First-principles data

Q: What does DFT-PBEsol give for cubic perovskite CaTiO₃ (Pm-3m starting model) (remark: doubtful: it includes the strain energy of another functional's geometry)?
A: The formation energy is -3.20 eV atom⁻¹.
As measured, CaTiO3 (perovskite, orthorhombic, Pnma) has a formation enthalpy of -1661 kJ/mol (298 K).

Task: estimate the DFT-PBEsol result for CoIn₃ in P4₂/mnm.
Answer: formation energy -0.02 eV atom⁻¹

Task: estimate the MACE-MPA-0 (machine-learned potential) result for V₂CoAu in P4/mmm.
Answer: formation energy 0.04 eV atom⁻¹

Q: What does r²SCAN+D3(BJ) give for CsCdIBr₂ in P4/mmm (remark: doubtful: it includes the strain energy of another functional's geometry)?
A: The formation energy is -1.54 eV atom⁻¹.

Task: estimate the DFT-r2SCAN result for α-MnO₂ (moments aligned ferromagnetically).
Answer: formation energy -2.00 eV atom⁻¹
When MnO2 (P42/mnm) is measured, the formation enthalpy is -520 kJ/mol (298 K, Kubaschewski thermochemical tables).

Q: What does DFT-PBE give for VPtSi in F4̄3m?
A: The formation energy is -0.46 eV atom⁻¹.

Q: What does PBE+D3(BJ) give for In₈P₇Sb in Cm (remark: doubtful: it includes the strain energy of another functional's geometry)?
A: The formation energy is -0.16 eV atom⁻¹.

Q: What does AM05 give for LaYAl₂O₆ in R32 (remark: doubtful: it includes the strain energy of another functional's geometry)?
A: The formation energy is -3.36 eV atom⁻¹.

Q: What does MACE-MPA-0 (machine-learned potential) give for AlB₃N₄ in Pmm2 (remark: doubtful: it includes the strain energy of another functional's geometry)?
A: The formation energy is -0.88 eV atom⁻¹.

Q: What does r²SCAN+rVV10 give for Co₅PdNi₄ in P3m1 (remark: doubtful: it includes the strain energy of another functional's geometry)?
A: The formation energy is 0.04 eV atom⁻¹.

Q: What does PET-OMAD-S (machine-learned potential) give for WAl in Cmmm?
A: The formation energy is 0.03 eV atom⁻¹.

Q: What does DFT-PBE give for spinel CdCr2S4 in Fd-3m (spins ferromagnetic) (remark: doubtful: it includes the strain energy of another functional's geometry)?
A: The formation energy is -0.82 eV atom⁻¹.

Q: What does MS2 give for Zr₄Nb₂CN₅ in P3̄m1 (remark: doubtful: it includes the strain energy of another functional's geometry)?
A: The formation energy is -1.44 eV atom⁻¹.

Task: estimate the r²SCAN+rVV10 result for Sr₂ZrPbO₆ in P4mm.
Answer: formation energy -2.75 eV atom⁻¹

Task: estimate the DFT-PBEsol result for Ga₆SbBi₅ in Pmm2.
Answer: formation energy 0.01 eV atom⁻¹

Task: estimate the DFT-PBEsol result for Al₃In₂N₃Sb₂ in Cm.
Answer: formation energy -0.19 eV atom⁻¹

Q: What does MACE-MPA-0 (machine-learned potential) give for Sn2CGe in P-4m2?
A: The formation energy is 0.50 eV atom⁻¹.

Q: What does DFT (LDA) give for InAlO₃ in C2/m?
A: The formation energy is -2.47 eV atom⁻¹.

Task: estimate the DFT (LDA) result for Ag₂AuSn in Fm3̄m.
Answer: formation energy -0.01 eV atom⁻¹

Task: estimate the PET-MAD-S 1.6 (machine-learned potential) result for LiBiTa₂N₄ in I4̄m2.
Answer: formation energy -0.40 eV atom⁻¹

Task: estimate the DFT-PBEsol result for Pb₂ZrTiSe₆ in Cm.
Answer: formation energy -0.75 eV atom⁻¹

Q: What does DFT-PBE give for HfTi₂MoSi₄ in Pmm2?
A: The formation energy is -0.40 eV atom⁻¹.

Task: estimate the DFT-PBE result for PtPd₂NiSi₄ in Pm (remark: doubtful: it includes the strain energy of another functional's geometry).
Answer: formation energy -0.53 eV atom⁻¹

Task: estimate the DFT-r2SCAN result for Ru₂CoSn in Pm3̄m (remark: doubtful: it includes the strain energy of another functional's geometry).
Answer: formation energy 0.14 eV atom⁻¹